Simulation summary

| Compound | Space group | System | experimental value | Method | Remark | Result |
|---|---|---|---|---|---|---|
| Pt3Cu2Al3 | P4mm | - | - | DFT (r2SCAN) | - | mean atomic volume 14.3 Å³ per atom |
| MgNi5P2 | Immm | (010) face, 9.6 Å film | - | BEEF-vdW | - | E_vac − EF 4.33 eV |
| ordered Hf0.5Ti0.5PdCuAl | P-4m2 | - | - | DFT (r2SCAN) | - | lattice parameter a 4.379 Å; lattice constant c 6.201 Å; mass per unit volume 8.661 g/cm³; average distance from each atom to its closest neighbor 2.660 Å; average nearest-neighbor distance around Hf (CN = 14) 2.884 Å |
| ordered PbS0.5Te0.5 | - | isolated sheet | - | DFT (LDA) | doubtful | electron affinity (EA) 3.47 eV |
| Ba2YB2O6Cl | P2_1/m | neutral vacant boron site (Va_{B}) (site 1 of 2), 48-atom cell | - | GW (G0W0 from HSE06) | - | calculated HOMO-LUMO gap 3.621 eV |
| NpS2 | P4/nmm | phosphorus on the sulfur site (P_{S}) (8-fold site), 1 in 16 | - | DFT (PBEsol) | - | lattice parameter a 3.834 Å; lattice constant c 7.531 Å; average distance from the impurity site to the 8 nearest atoms 2.652 Å; volumetric strain based on volume per atom -0.153 % |
| Sc2RuNi | Fm-3m | magnesium on the scandium site (Mg_{Sc}), 1 in 16 | - | r2SCAN+SOC | - | ΔE_sub 1.03 eV |
| Hf2RuAl3 | R-3m | neutral vacant aluminum site (Va_{Al}), 24-atom cell, from the pure elements | - | PET-MAD-S 1.6 (machine-learned potential) | - | E_f 2.97 eV |
| Pd2AuGa2 | P4/mbm | - | - | PET-OMat-S (machine-learned potential) | - | elastic stiffness c44 46.77 GPa; νH 0.381; aggregate compressional wave velocity VP 3.916 km s⁻¹; shear sound speed (polycrystalline) 1.717 km s⁻¹; elastic-constant Debye temperature TD 229.5 K |
| V2FeS4 | C2/m | - | - | DFT (r2SCAN) | - | average nearest-neighbor distance around V (CN = 6) 2.402 Å; average nearest-neighbor distance around Fe (CN = 6) 2.443 Å |
| CrPO5 | P4/n | isolated sheet, 2 layers | - | r2SCAN+rVV10 | - | electron affinity (EA) 5.92 eV |
| Sc2Ge2Se5 | Cm | (010) face, 10.9 Å film | - | DFT (PBEsol) | - | valence band maximum below the vacuum level 5.03 eV |
| rubidium hexafluorohafnate(IV) | P-3m1 | calcium on the rubidium site (Ca_{Rb}), 1 in 6 | - | hybrid DFT (HSE06) | - | calculated widest DOS gap near the Fermi level EF 7.831 eV; calculated HOMO-LUMO gap 0.000 eV; total magnetic moment per cell 1 μ_B; largest on-site spin moment 0.092 μ_B |
| Sr3La4O9 | R3 | neutral strontium on the lanthanum site (Sr_{La}) (site 2 of 4), 32-atom cell, from the pure elements | - | hybrid DFT (HSE06) | doubtful: it includes the strain energy of another functional's geometry | E_f 4.62 eV |
| Hf2MnRh | Fm-3m | (110) face, 6.7 Å film | - | hybrid DFT (HSE06) | - | density of states within about 0.2 eV of the Fermi energy 0.465 states/eV per atom; near-EF spin polarization -15.44 %; largest on-site spin moment 3.955 μ_B |
| In6AlP6As | R3m | neutral vacant indium site (Va_{In}) (site 4 of 6), 42-atom cell, from the pure elements | - | SevenNet-l3i5 (machine-learned potential) | - | E_f 3.31 eV |
| Ga3Al19In2Sb24 | P31m | close pair | - | DFT (PBEsol) | - | pair interaction energy (negative = attractive) 0.067 eV |
| BaRhZn2 | R3m | - | - | PBEsol+DMFT | - | largest screened d-shell local moment in the paramagnetic phase 0.038 μ_B; largest equal-time local magnetic moment of any d shell 0.936 μ_B; ratio of the quasiparticle effective mass to the band mass 1.035 |
| ordered GaTe0.25Se0.625S0.125 | P1 | bismuth on the tellurium site (Bi_{Te}) (site 2 of 2), 1 in 4 | - | SOGGA | doubtful: it includes the strain energy of another functional's geometry | ΔE_sub 1.03 eV |
| Pt2Cu | P6_3/mmc | - | - | r2SCAN+D3(BJ)-ATM | - | calculated bandgap 0.00 eV |
| IrPd3Zn4 | P4/mmm | - | - | DFT (r2SCAN) | - | density of states within about 0.4 eV of the Fermi energy 0.270 states/eV per atom |
| ordered Mg0.5Zn0.5O | P2/m | - | Mg0.5Zn0.5O (alloy, P63mc): band gap 4.5 eV (film) | CAM-B3LYP | - | calculated widest DOS gap near the Fermi level EF 7.200 eV; calculated HOMO-LUMO gap 7.200 eV |
| HfFe4Ge6 | I-42m | (100) face, 9.1 Å film | - | DFT (r2SCAN) | doubtful | E_vac − EF 4.34 eV |
| ordered CuIn0.5Al0.5S1.5Se0.5 | P1 | - | - | DFT (r2SCAN) | - | lattice parameter a 5.474 Å; lattice parameter b 5.479 Å; lattice constant c 6.693 Å |